Calculated properties

compound  space group  case  functional  result  lab value
ilmenite-type manganese metastannate  -  (0001) biaxial strain, ε = -2.25%  GGA-PBE  largest atomic spin magnetic moment 4.419 μ_B; E_strain 11.83 meV per atom; average in-plane stress (σxx + σyy)/2 (tensile > 0) -6.582 GPa  -
AuH4CoO4  P-1, no. 2  -  r2SCAN+rVV10  largest atomic spin magnetic moment 1.927 μ_B  -
Pt3VO4F3  R3, no. 146  -  r²SCAN  largest atomic spin magnetic moment 0.000 μ_B  -
CrNiBr6  -  2D form  HSE  largest atomic spin magnetic moment 3.039 μ_B  -
rutile-type nickel difluoride  -  -  GGA-PBEsol  largest atomic spin magnetic moment 1.589 μ_B  ordered moment 2 μB (tetragonal, for Ni, 23 K)
YCo2F8  I-42m  -  r²SCAN  largest atomic spin magnetic moment 3.030 μ_B  -
Rb3LiMnO4  C2/c, no. 15  -  r²SCAN  largest atomic spin magnetic moment 3.360 μ_B  -
BiMnS3  C2/m, no. 12  (010) biaxial strain, ε = +0.75%  rev-vdW-DF2  largest atomic spin magnetic moment 2.581 μ_B; E_strain 0.296 meV per atom; average in-plane stress (σxx + σyy)/2 (tensile > 0) 0.393 GPa  -
CaVSnO5  C2/c, no. 15  -  r²SCAN  largest atomic spin magnetic moment 1.010 μ_B  -
sodium manganese(III) oxide  P-1, no. 2  (001) biaxial strain, ε = -2%  GGA-PBEsol  largest atomic spin magnetic moment 3.438 μ_B; E_strain 7.233 meV per atom; average in-plane stress (σxx + σyy)/2 (tensile > 0) -5.251 GPa  unstrained NaMnO2 (P-1): ordered moment 2.92 μB (for Mn, neutron powder diffraction)
BaSrNiWO6  F-43m, no. 216  under uniaxial strain of +0.8% in the [001] direction  PBEsol+U  largest atomic spin magnetic moment 1.716 μ_B  -
Cr8TlO13  R-3, no. 148  -  r²SCAN  largest atomic spin magnetic moment 2.830 μ_B  -
NaMnAs  P4/nmm  -1.2% biaxial strain in the (110) plane  GGA-PBE  largest atomic spin magnetic moment 3.250 μ_B  unstrained NaMnAs (P4/nmm): ordered moment 4.01 μB (powder, for Mn, 14 K, neutron diffraction)
GdYPt2Sn2  R3m, no. 160  -  LAK  largest atomic spin magnetic moment 6.912 μ_B  -
Fe3NiO4  Pmmm, no. 47  (001) biaxial strain, ε = -1%  LDA  largest atomic spin magnetic moment 3.635 μ_B  -
cubic caesium manganese fluoride  Pm-3m, no. 221  -  SCAN  largest atomic spin magnetic moment 4.588 μ_B  ordered moment 4.77 μB (for Mn, 10 K, neutron powder diffraction)
cobalt dibromide  -  2D form  MS2  largest atomic spin magnetic moment 2.510 μ_B  -
molybdenum(IV) oxide  Fm-3m, no. 225  in the RhO2 lattice  GGA-PBEsol  largest atomic spin magnetic moment 1.773 μ_B  -
Ag2GaVTe4  I-4  +1% uniaxial strain along [001]  LDA  largest atomic spin magnetic moment 1.786 μ_B; E_strain 0.215 meV per atom; σ_uniaxial (tensile > 0) 0.249 GPa  -
CdCl2-type nickel dichloride  -  (0001) biaxial strain, ε = -2%  rev-vdW-DF2  largest atomic spin magnetic moment 1.414 μ_B; E_strain 6.770 meV per atom; average in-plane stress (σxx + σyy)/2 (tensile > 0) -2.575 GPa  unstrained NiCl2 (R-3m): ordered moment 2.11 μB (for Ni)
spinel iron thiochromite  -  under 10 GPa pressure  GGA-PBE  largest atomic spin magnetic moment 2.584 μ_B  FeCr2S4 (Fd-3m) at ambient pressure: ordered moment 4.2 μB (powder, for Fe, neutron diffraction)
manganese monotelluride  Fm-3m, no. 225  ferromagnetic (111) planes stacked antiferromagnetically  TPSS  largest atomic spin magnetic moment 4.044 μ_B  MnTe (NiAs type, P63/mmc): ordered moment 5 μB (for Mn)
cobalt(II) chromite  F-43m, no. 216  (111) biaxial strain, ε = -0.75%  r²SCAN  largest atomic spin magnetic moment 2.890 μ_B; E_strain 1.441 meV per atom; average in-plane stress (σxx + σyy)/2 (tensile > 0) -2.712 GPa  -
MgMnOS  Cm, no. 8  -  GGA-PBEsol  largest atomic spin magnetic moment 4.033 μ_B  -